1. SrCa3Pb6Ga2 (space group R3m): PBEsol (remark: doubtful) electronic DOS in a window of about ±0.4 eV centered on the Fermi energy 0.513 states/eV per atom
2. Sr2PdAg (space group R3m): MS0 mean atomic volume 35.6 Å³ per atom
3. HgIn4As4O (space group R3m): HSE06 calculated energy gap 0.00 eV
4. MgZn4Se5 (space group I-4m2): PET-MAD-S 1.6 (machine-learned potential) bulk modulus B0 58 GPa
5. Nb4CN3 (space group Amm2): AM05 mean atomic volume 10.8 Å³ per atom
6. CdAsSe3 (space group R-3): rVV10 calculated smallest direct gap 0.601 eV
7. Ga4PN2Sb (space group P-4m2): PBEsol+D3(BJ) mean atomic volume 16.6 Å³ per atom
8. SnSi2Ge (space group Cm): vdW-DF3-opt2 ΔH_mix relative to SnSi3 (Cm) and SnGe3 (Cm) 10.32 meV atom⁻¹
9. PbSn4SeTe4 (space group I4mm): optB86b-vdW (remark: doubtful: it includes the strain energy of another functional's geometry) formation energy from the elements -0.34 eV per atom
10. InGaAl4N3P3 (space group Cm), -3% uniaxial deformation along [100]: r2SCAN a-axis lattice constant 17.98 angstrom, lattice parameter b 3.591 angstrom, cell parameter along the c axis 5.790 angstrom, mass density 3.796 g/cc, mean NN distance 2.041 angstrom, d_min(In–first shell) 2.184 angstrom
11. Mo2RhCu (space group P4/mmm), in the unit cell of Mo2RhPt: vdW-DF2 electronic DOS in a window of about ±0.2 eV centered on the Fermi energy 1.224 states/eV per atom, average band velocity magnitude at EF 3.165 10⁵ m/s
12. Cs2MgPbCl6 (space group Fm-3m): PBEsol+D3(BJ) hole effective mass mh* harmonically averaged over directions 1.540 m0
13. NbSbP2O10 (space group P4mm), (001) biaxial strain, ε = +0.8%: r2SCAN strain energy Es 1.848 meV atom⁻¹, average in-plane stress (tensile positive) 3.148 GPa
14. BaIrRhC2 (space group I-4m2): PBEsol bulk modulus B0 135 GPa
15. PdAg2Br6 (space group P-31m): vdW-DF3-opt1 mean atomic volume 25.0 Å³ per atom
16. Au2ZnSnSeTe3 (space group Cm): PBEsol mass density 7.317 g/cc, mean NN distance 2.593 angstrom, a-axis lattice constant 8.719 angstrom, lattice parameter b 8.753 angstrom, cell parameter along the c axis 7.562 angstrom, cell angle beta (conventional cell) 125.1 °
17. CdZn4O5 (space group R3m): HSE06 calculated smallest direct gap 1.749 eV
18. SrSnF6 (space group R-3): HSE06 formation energy from the elements -3.15 eV per atom
19. ScZr3O (space group Pm-3m): HSE06 mean atomic volume 18.8 Å³ per atom
20. Ni8SnGe (space group C2/m), on the lattice of Pd8SnGe: PBEsol electronic DOS in a window of about ±0.2 eV centered on the Fermi energy 1.702 states/eV per atom, spin polarization near EF -43.06 %, largest on-site spin moment 0.311 μ_B
21. BAl2PAs2 (space group Immm): vdW-DF3-opt2 calculated energy gap 0.00 eV
22. rhombohedral BaTiO3, P = 16 GPa: GW (G0W0 from PBE) calculated energy gap 3.36 eV; vs lab value: BaTiO3 (P4mm) at ambient pressure: band gap 3.2 eV
23. FrKCl2 (space group R-3m): HSE06 calculated smallest direct gap 5.795 eV
24. PbSi3 (space group P-4m2), in the unit cell of SnSi3: PBEsol electronic DOS in a window of about ±0.2 eV centered on the Fermi energy 0.066 states/eV per atom
25. BaZnAsI (space group R-3m): rVV10 (remark: without LO-TO splitting) highest Γ-point phonon frequency 183 cm-1
26. SnZrS3Se (space group Cm): rVV10 bulk modulus B0 34 GPa
27. SrSc2TiO6 (space group P-3m1): PET-OMAD-S (machine-learned potential) mean atomic volume 12.8 Å³ per atom
28. rock-salt ScN (space group Fm-3m), -3% biaxial strain in the (110) plane: r2SCAN lowest zone-center optical phonon frequency (negative if imaginary) 296.5 cm-1
29. FePd (space group I41/amd), (001) biaxial strain, ε = +1%: MEAM (force field) mean atomic volume 13.6 Å³ per atom
30. LiScAlBiO6 (space group R3), -3% uniaxial deformation along [1-100]: PBEsol mean atomic volume 10.8 Å³ per atom
31. Zr4CN3 (space group P-3m1): r²SCAN-L formation energy from the elements -1.59 eV per atom
32. Sc2BiSbSe2 (space group P4mm): PET-OMat-S (machine-learned potential) mean atomic volume 25.1 Å³ per atom